Simulation summary

## C15 ZrZn2 (space group Fd-3m)
PET-OMat-S (machine-learned potential) results
remark: without LO-TO splitting
top zone-centre optical mode: 261 1/cm

## Ta2W3 (space group C2/m)
PET-OMat-S (machine-learned potential) results
incompressibility: 248 GPa

## LaMnSi (space group P4/nmm), no spin
DFT-LDA results
calculated energy gap: 0.00 eV

## AgCo (space group P3m1), -1.5% isotropic strain within the (0001) plane
optB88-vdW results
electronic DOS in a window of about ±0.2 eV centered on the Fermi energy: 0.594 states/eV per atom
mean Fermi velocity ⟨v_F⟩: 4.705 10⁵ m/s
spin polarisation near the Fermi level: -49.38 %
maximum spin magnetic moment on a single atom: 1.657 Bohr magnetons

## MnS (space group Cmc21), +1.5% shear strain between [100] and [010]
DFT (PBEsol) results
remark: doubtful
electron band mass: 1.31 m_e

## AlO6Sr2Ta (space group C2/m)
DFT (PBEsol) results
unit-cell parameter a: 9.537 Å
lattice parameter b: 5.506 Å
length of lattice vector c: 5.507 Å
ρ_calc: 6.740 g cm⁻³
mean distance to the closest neighbouring atom: 2.080 Å
interaxial angle β in the conventional cell: 125.3 °

## Co7Mn (space group P4/mmm), -1.2% isotropic strain within the (001) plane
DFT (PBEsol) results
magnetization M: 1.31 μB/atom

## Ba3SnTi2O9 (space group Amm2)
DFT (PBEsol) results
electron band mass: 0.82 m_e

## O2Si (space group C2), +1% isotropic strain within the (001) plane
Tersoff (force field) results
V/N: 18.8 Å³/atom
expt.: unstrained O2Si (P3221): volume = 12.55 Å³/atom (diffraction)

## fcc Ir
DFT (PBE) results
electronic DOS in a window of about ±0.2 eV centered on the Fermi energy: 0.949 states/eV per atom
mean Fermi velocity ⟨v_F⟩: 7.678 10⁵ m/s

## Cd2ZnSeTe2 (space group Imm2), +3% biaxial strain in the (100) plane
DFT-LDA results
V/N: 30.4 Å³/atom

## FeLaLu2O6 (space group Amm2)
PW91 results
remark: doubtful
directional harmonic mean hole mass ⟨1/m_h*⟩⁻¹: 2.424 m_e